PBE gives NbAs2 (C2/m) (started as C2/m) a formation energy per atom of -0.5 eV atom⁻¹.
PBE predicts that Cd3Ga2O6 (No. 160) (ε_[11-20] = -3%, uniaxial) has a volume of 14 Å³/atom.
PBEsol gives AlAgCu2 (No. 10) a volume of 14 Å³/atom.
PBEsol gives Hg2Cd2S3Se (No. 156) ((11-20) in-plane biaxial strain of -1.5%, no out-of-plane cell relaxation) an elastic strain energy of 5.212 meV/atom and a mean in-plane stress (negative in compression) of -2.030 GPa.
Experiment gives IrAl (Pm-3m) at ambient pressure a = 2.987 Å. Experiment gives IrAl (Pm-3m) at ambient pressure a density of 13.709 g/cm³ (X-ray). PBE predicts that B2 IrAl (4 GPa) has a cell parameter a of 2.999 Å, a volumetric mass density of 13.49 g/cm^3, an average nearest-neighbor distance of 2.597 Å, a shortest Ir–neighbor distance in the first coordination shell of 2.597 Å, a first-shell Ir bond distance (max.) of 2.597 Å and a change in cell volume of -1.653 %.
PET-OMat-S (machine-learned potential) gives ZrTi3N4 (Cmmm) a volume of 10 Å³/atom.
rSCAN predicts that Sr2TiMoO6 (No. 87) (remark: doubtful) has a largest local spin magnetic moment μ_spin of 1.190 μB.
HSE06@PBE gives Ta3NbO10 (No. 6) (15 GPa) a theoretical direct gap E_g,dir of 4.576 eV.
r²SCAN predicts that NbIr3 (Pm-3m) has a theoretical E_gap of 0.0 eV.
PBE predicts that Cs3Ag2Cl5 (No. 123) (remark: doubtful) has an orientationally averaged effective hole mass (harmonic average) of 1.307 mₑ.
SevenNet-l3i5 (machine-learned potential) predicts that YLaAl2O6 (P-3m1) has a formation energy per atom of -3.1 eV atom⁻¹.
As measured, MnPd3 (I4/mmm) has a volume of 14.83 Å³/atom (diffraction). PET-OMat-S (machine-learned potential) gives L12 MnPd3 (No. 221) a volume of 15 Å³/atom.
PW91 predicts that WTi3O8 (No. 21) has a magnetization M of 0.1 μB per atom.
Experiment gives InGa3N4 (alloy, P63mc) a band gap of 2.55 eV (film, 105 nm, 295 K, optical transmission). HSE06@PBE predicts that InGa3N4 (No. 6) (+2% [010] uniaxial strain, lateral dimensions fixed) has a theoretical E_gap of 1.9 eV.
PBEsol predicts that HfSnO4 (P-421m) has a volumetric mass density of 8.120 g/cm^3, an average nearest-neighbor distance of 2.066 Å, a cell parameter a of 4.793 Å, a c-axis length of 6.430 Å and a mean bond length between the Sn site and its 6 nearest neighbours of 2.078 Å.
Tersoff (force field) gives SiGe (No. 6) (-1% (001) biaxial strain) a volume of 21 Å³/atom.